How well do first-principles methods describe Cs2CeCl6 (P-3m1)?

### Lattice constant a
| source | value | notes |
|---|---|---|
| DFT-HSE06 | 7.599 Å | calculated |
| measured | 7.476 Å | K2GeF6 type |

### Lattice constant c
| source | value | notes |
|---|---|---|
| DFT-HSE06 | 6.183 Å | calculated |
| measured | 6.039 Å | diffraction |

### Volume
| source | value | notes |
|---|---|---|
| PBEsol+D3(BJ) | 29.52 Å³/atom | calculated |
| OFR2 | 31.21 Å³/atom | calculated |
| SG4 | 33.19 Å³/atom | calculated |
| DFT-r2SCAN | 33.26 Å³/atom | calculated |
| DFT-PBEsol | 31.78 Å³/atom | calculated |
| PET-OMat-S (machine-learned potential) | 35.47 Å³/atom | calculated |
| MACE-MPA-0+D3(BJ) (machine-learned potential) | 33.02 Å³/atom | calculated |
| r²SCAN+rVV10 | 31.71 Å³/atom | calculated |
| the RPA on the volume (on PBEsol's orbitals) | 31.65 Å³/atom | calculated |
| DFT-HSE06 | 34.35 Å³/atom | calculated |
| measured | 32.48 Å³/atom | diffraction |